Computed values

## InAlN2 in P3m1, no. 156, at 6 GPa
PBE+D3(BJ) results
computed smallest direct gap: 0.998 eV
measured: Al0.5In0.5N (alloy, wurtzite, P63mc): optical gap 2.56 eV (film, sputtered on sapphire, degenerate n-type 10^20-10^21 cm-3, Burstein-Moss shifted)

## W6Mn11B5 in C2/m, no. 12
DFT (PBE) results
volume: 11.2 Å³/atom

## Zn6S5Te in Cm, no. 8
Stillinger-Weber (force field) results
remark: without LO-TO splitting
highest zone-center phonon frequency: 456 cm-1

## Nb (niobium) in Im-3m, no. 229, at 8 GPa
LAK results
computed band gap: 0.00 eV
measured: Nb (Im-3m) at ambient pressure: band gap 0 eV (a metal, no gap)

## AgCrS2 (silver chromium disulfide) in C2/m, no. 12, +2.4% (001) biaxial strain, out-of-plane dimension fixed
DFT (PBEsol) results
net magnetic moment: 0.00 μB/atom

## WMo3Te8 in Pmm2, no. 25
HSE06@PBE results
computed band gap: 1.12 eV

## HfTi5N6 in C2/m, no. 12, -0.8% (010) biaxial strain
DFT-LDA results
density of states within about 0.4 eV of the Fermi level: 0.390 states/eV per atom
energy relative to the unstrained cell: 2.553 meV/atom
mean in-plane stress, positive in tension: -5.275 GPa

## cubic perovskite CsHgCl3
PBEsol+D3 results
volume: 29.4 Å³/atom
measured: volume 32.20 Å³/atom (diffraction)

## NbAsBr in P3m1
rev-vdW-DF2 results
formation energy: -0.48 eV/atom

## BaSrZr2O6 in Cmmm, no. 65
PBE0@PBE results
computed smallest direct gap: 5.982 eV

## rocksalt rubidium bromide in Fm-3m, no. 225, +3% (110) biaxial strain
MACE-MPA-0+D3(BJ) (machine-learned potential) results
energy relative to the unstrained cell: 5.135 meV/atom
mean in-plane stress, positive in tension: 0.666 GPa

## Li2MnF6 (lithium hexafluoromanganate(IV)) in Cmmm, no. 65
DFT (r2SCAN) results
net magnetic moment: 0.33 μB/atom

## BiInSTe2 in R3m, no. 160
DFT (r2SCAN) results
computed band gap: 0.00 eV

## In5Al3N8 in P3m1, no. 156, -1.6% (0001) biaxial strain
DFT (PBE) results
lattice constant a: 3.341 Å
lattice constant c: 22.52 Å
density: 5.853 g/cm³
mean distance to the nearest neighbour: 2.005 Å
shortest distance from N to its first shell of neighbours: 1.875 Å
longest distance from N to its first shell of neighbours: 2.198 Å

## Al4SeS3 in P3m1, no. 156
GW (G0W0 from PBE) results
computed band gap: 2.22 eV

## PdIrSi2 in Pmm2, no. 25, keeping the PdNiSi2 lattice
DFT (PBE) results
remark: doubtful: the average over energy may be far from the value at the Fermi level itself, and can even change the other way
density of states within about 0.4 eV of the Fermi level: 0.340 states/eV per atom